Formula  Symmetry  System  Method  Remark  Result  observed
LaInAs  I4₁md  -  r²SCAN  -  DOS near E_F (about ±0.2 eV) 0.360 states/eV per atom  -
Ti₃VO₈  P4̄m2  uniaxial strain ∥ [001]: +3%, transverse dimensions constant  MACE-MPA-0 (machine-learned potential)  -  E_strain 5.735 meV/atom; longitudinal stress in uniaxial tension (+) or compression (−) 5.123 GPa  -
O3-sodium chromium oxide  -  -  PBEsol  not the ground state  unit cell dimension a 2.986 Å; c 15.77 Å; calculated density 4.375 g/cm³; ⟨d_NN⟩ 2.093 Å  a = 2.96, c = 15.9 Å (CsCl2I type)
Cu2InGaO4  P-3m1  +1.2% biaxial strain in the (0001) plane  MACE-MPA-0+D3(BJ) (machine-learned potential)  -  lowest zone-center optical phonon frequency (negative if imaginary) 42.06 cm-1  -
In₂AlSbAs₂  P3m1  -  MACE-MPA-0 (machine-learned potential)  -  compression modulus 47 GPa  -
GeSiN₂O  Cc  uniaxial strain ∥ [010]: -2%  BLYP  -  hole conductivity effective mass (directional harmonic mean) 1.832 mₑ; E_strain 2.709 meV/atom; longitudinal stress in uniaxial tension (+) or compression (−) -3.072 GPa  -
Cd2SeTe  P3m1  -  GW (G0W0@PBE)  -  theoretical lowest direct band-gap energy E_dir 0.851 eV  -
Cd₂SSe  -  2D form  HSE06  doubtful  E_vac − E_CBM 4.16 eV  -
Hf₃Mo₃C₂N₄  P3m1  -  PET-MAD-S 1.6 (machine-learned potential)  -  volume 11.2 Å³/atom  -
ZrTa₂  I4/mmm  uniaxial strain ∥ [001]: -1.5%  PET-MAD-S 1.6 (machine-learned potential)  without LO-TO splitting  highest phonon wavenumber at q = 0 (without LO–TO splitting) 144 cm-1  -
WRe₂  Fmmm  -  PBEsol  -  volume 15.0 Å³/atom  -
YHfFe₂Co₂  Imm2  -  PBE  -  net magnetization 0.82 μ_B/atom  -
Co10NiIr  P3m1  -  WC  -  net magnetization 1.44 μ_B/atom  -
Ru₃Ga  Fm3̄m  -  r²SCAN  -  theoretical energy gap 0.00 eV  -
TaNbCo₆  P6̄m2  uniaxial strain ∥ [112̄0]: -0.75%  PBEsol  -  DOS near E_F (about ±0.2 eV) 0.973 states/eV per atom  -
PbGeS2Se2  -  sheet  LDA  -  workfunction 5.92 eV  -
Ga₂AlP₃  P3m1  -  r²SCAN+D3(BJ)  -  hole conductivity effective mass (directional harmonic mean) 0.286 mₑ  -
WMoSe₂Te₂  Imm2  -  PBE  -  m_e* 0.50 mₑ  -
Sn3GeSi2N8  Pm  +3% biaxial strain in the (001) plane  PBEsol  -  E_strain 15.03 meV/atom; avg. in-plane stress (+ = tension) 5.964 GPa  -
L12 ZrIr₃  Pm3̄m  -  PBE  -  volume 15.7 Å³/atom  volume 15.29 Å³/atom (diffraction)
MnRhNiSn  F-43m  -  SevenNet-0 (machine-learned potential)  -  volume 14.8 Å³/atom  -
beta-quartz silicon dioxide  -  -1% biaxial strain parallel to (0001)  PET-OMat-S+D3(BJ) (machine-learned potential)  -  E_strain 1.213 meV/atom; avg. in-plane stress (+ = tension) -1.392 GPa  -
Ti₂WAl₉  P4/mmm  -  PBEsol  -  unit cell dimension a 3.959 Å; c 11.70 Å; calculated density 4.731 g/cm³; ⟨d_NN⟩ 2.757 Å; shortest Al–neighbor distance in the first coordination shell 2.735 Å; longest Al bond length in the first coordination shell 2.824 Å  -
cobalt metal  Fm3̄m  -  PBE  -  elastic-constant Debye temperature T_D 499.5 K  Debye temperature 410 K (cubic)
germanium(II) sulfide  -  2D form  PBEsol  -  E_vac − E_VBM 4.59 eV  -
AsSb  R3m  -  r²SCAN  -  volume 26.5 Å³/atom  AsSb (R-3m): volume 25.35 Å³/atom (diffraction)
ScZnAlO₄  R3m  -1% biaxial strain parallel to (0001)  PBEsol  -  unit cell dimension a 3.186 Å; c 25.49 Å; calculated density 4.476 g/cm³; ⟨d_NN⟩ 1.922 Å; shortest O–neighbor distance in the first coordination shell 1.840 Å; longest O bond length in the first coordination shell 2.118 Å  -
MgZnO₂  P4̄m2  (001) biaxial strain, ε_∥ = -3%, ε_⊥ = 0  SevenNet-l3i5+D3(BJ) (machine-learned potential)  -  E_strain 19.54 meV/atom; avg. in-plane stress (+ = tension) -9.214 GPa  -
RuCoAgAl  F-43m  -  PBEsol  -  DOS near E_F (about ±0.2 eV) 1.061 states/eV per atom; average band velocity magnitude at E_F 2.539 10⁵ m/s; spin polarisation near the Fermi level -54.96 %; highest spin moment of any atom 1.286 μ_B  -
SnSi₅  C2/m  -  PET-OMat-S (machine-learned potential)  -  lowest zone-center optical phonon frequency (negative if imaginary) 47.59 cm-1  -
HfTi₃O₈  P2  -  GLLB-SC  doubtful  m_e* 3.11 mₑ  -
dipotassium disilicate  I4₁/a  -2% biaxial strain parallel to (110)  PBEsol  -  avg. in-plane stress (+ = tension) -1.011 GPa  -